1. Cu$_{3}$Ti$_{2}$ [I4/mmm, #139]: r2SCAN atomic volume 13.6 A^3/atom [observed: volume = 13.77 Å³/atom (diffraction)]
2. B$_{2}$Tb [P6/mmm, #191]: r2SCAN atomic volume 12.3 A^3/atom [observed: volume = 12.20 Å³/atom (diffraction)]
3. As$_{2}$CuSb [Pmn2$_{1}$, #31]: r2SCAN atomic volume 24.1 A^3/atom
4. alpha-Al$_{2}$O$_{3}$ [R$\bar{3}$c, #167]: r2SCANh atomic volume 8.4 A^3/atom [observed: volume = 8.47 Å³/atom (diffraction)]